DFT results

| crystal | symmetry | case | method | remark | result | expt. |
|---|---|---|---|---|---|---|
| Pb3S2Se | P-3m1 | - | B3LYP | - | computed minimum direct energy gap 1.337 eV | - |
| yttrium aluminum indium fluoride YAlIn2F8 | P-1, No. 2 | - | DFT-PBEsol | - | S-wave velocity of the polycrystalline material 1.987 km s⁻¹; Debye temperature (elastic) 260.8 K | - |
| K3TaSeTe3 | R3m, No. 160 | +2.4% uniaxial strain along [1-100], other dimensions held | DFT-PBEsol | - | lowest ω_opt(Γ) (< 0 if imaginary) 42.95 cm-1 | - |
| CuAgGeS2Te | Cm | +3% biaxial strain in the (010) plane, other dimensions held | DFT-PBEsol | without LO-TO splitting | highest Γ-point phonon frequency 336 cm-1 | - |
| SrGeN2O8 | C2/m, No. 12 | - | DFT-PBEsol | - | formation energy per atom -0.91 eV atom⁻¹ | - |
| IrNi2Ge4 | R-3m | - | DFT-r2SCAN | - | lowest ω_opt(Γ) (< 0 if imaginary) 71.29 cm-1 | - |
| La3Y3InGa2Ge3 | C2, No. 5 | - | PET-OMat-S (machine-learned potential) | - | lowest ω_opt(Γ) (< 0 if imaginary) 65.59 cm-1 | - |
| tin lead sulfide SnPbS2 | R-3m, No. 166 | - | DFT (LDA) | - | V/N 24.1 Å³/atom | - |
| In2Ga2P3Bi | Cmm2, No. 35 | - | PET-OMAD-S (machine-learned potential) | - | lowest ω_opt(Γ) (< 0 if imaginary) 41.93 cm-1; mean phonon thermal conductivity κph at a temperature of 300 K 8.446 W/m-K; average κL at 300 K (isotopically pure) 8.517 W/m-K | - |
| lead zinc tin sulfide PbZnSnS3 | P3m1, No. 156 | - | MACE-MPA-0 (machine-learned potential) | doubtful: it relaxed to a cell whose proportions differ from the given one's by over 8%; without LO-TO splitting | highest Γ-point phonon frequency 267 cm-1 | - |
| Ga2TeS | P63mc | +2.4% biaxial strain in the (0001) plane | HSE06+D3 | without LO-TO splitting | highest Γ-point phonon frequency 300 cm-1 | - |
| silver copper bismuth antimonide Ag2Cu2BiSb | P-4m2, No. 115 | - | r2SCAN+rVV10 | doubtful: it includes the strain energy of another functional's geometry | ΔE_mix vs. F-43m AgCuSb and F-43m AgCuBi 0.175 meV per atom | - |
| SrPdIn | C2/m | - | PET-OMat-S (machine-learned potential) | - | V/N 26.6 Å³/atom | - |
| Mg2Ir3Sb | P-3m1 | - | optPBE-vdW | - | formation energy per atom -0.32 eV atom⁻¹ | - |
| scandium gallium nitride ScGa2N3 | Cmc21, No. 36 | - | DFT-r2SCAN | - | formation energy per atom -1.03 eV atom⁻¹ | - |
| Sr2Ca2Cd2As2SbP | Cm, No. 8 | - | DFT-HSE06 | - | computed electronic band gap 1.24 eV | - |
| Cu2CdSnSeTe3 | Cm, No. 8 | +3% uniaxial strain along [010] | DFT-HSE06 | - | V/N 29.3 Å³/atom | - |
| MgP4 | P21/c | - | PET-OMAD-S (machine-learned potential) | - | formation energy per atom -0.33 eV atom⁻¹ | - |
| C54 TiGe2 | - | -1.5% uniaxial strain along [001] | HSE03 | - | mean density of states in a window of roughly ±0.2 eV centred on EF 0.280 states/eV per atom; strain-induced change in total energy 2.766 meV per atom; uniaxial stress (+ tensile, − compressive) -4.259 GPa | - |
| Cu-Zn-Al compound Cu3ZnAl2 | P4/mmm, No. 123 | - | r2SCAN+rVV10 | - | V/N 12.6 Å³/atom | - |
| ordered Si0.5Sn0.5 | P-6m2, No. 187 | at 3 GPa | DFT-r2SCAN | - | lowest ω_opt(Γ) (< 0 if imaginary) 45.82 cm-1; mean phonon thermal conductivity κph at a temperature of 300 K 63.38 W/m-K; κL perpendicular to c at 300 K 70.93 W/m-K; c-axis κ_lat at 300 K 48.30 W/m-K; average κL at 300 K (isotopically pure) 74.51 W/m-K | - |
| K2HgBr2Cl2 | C2/m | - | DD-r2SCANH | - | computed electronic band gap 4.80 eV | - |
| Zr-In-Zn compound Zr3In2Zn | P4/mmm, No. 123 | - | DFT-r2SCAN | - | formation energy per atom -0.38 eV atom⁻¹ | - |
| cesium zinc phosphide Cs4ZnP2 | R-3m, No. 166 | - | DFT (LDA) | - | elastic stiffness constant C33 36.95 GPa; elastic stiffness constant C44 4.77 GPa; frequency of the highest optical mode at Γ in the computed cell 422.0 cm-1; Poisson's ratio (Hill) 0.325; longitudinal wave speed cL in a polycrystal 2.603 km s⁻¹; S-wave velocity of the polycrystalline material 1.327 km s⁻¹ | - |
| Ta5Mo2 | R-3m | - | PET-OMAD-S (machine-learned potential) | - | formation energy per atom -0.12 eV atom⁻¹ | - |
| Rh-Ru compound Rh2Ru | Immm, No. 71 | - | DFT-r2SCAN | - | mass density 12.42 g/cm3; average nearest-neighbour interatomic distance 2.656 Å; lattice constant a 2.682 Å; cell length b 3.796 Å; c lattice constant 8.063 Å; mean Ru-site bond distance (CN = 12) 2.681 Å | - |
| Cu2AlBSe4 | I-4, No. 82 | +3% uniaxial strain along [001], other dimensions held | PET-MAD-S 1.6 (machine-learned potential) | - | lowest ω_opt(Γ) (< 0 if imaginary) 70.68 cm-1 | - |
| Ta-Hf-W-Mo compound TaHfW4Mo2 | P-4m2, No. 115 | - | DFT (LDA) | - | mean density of states in a window of roughly ±0.2 eV centred on EF 0.566 states/eV per atom | - |
| InMoO4F | C2/m, No. 12 | - | vdW-DF3-opt2 | - | V/N 16.8 Å³/atom | - |
| calcium magnesium oxide Ca2MgO3 | P-3m1, No. 164 | - | LDA+U | - | V/N 11.7 Å³/atom | - |
| post-perovskite MgGeO3 | - | +2% biaxial strain in the (010) plane, other dimensions held | DFT-r2SCAN | - | low-frequency dielectric constant 40.3 | unstrained MgGeO3 (Pbca): static permittivity = 6.8 (polycrystal, microwave dielectric measurement) |
| Rb2KAu3Bi2 | R-3m | - | DFT-PBEsol | - | lowest ω_opt(Γ) (< 0 if imaginary) 15.93 cm-1 | - |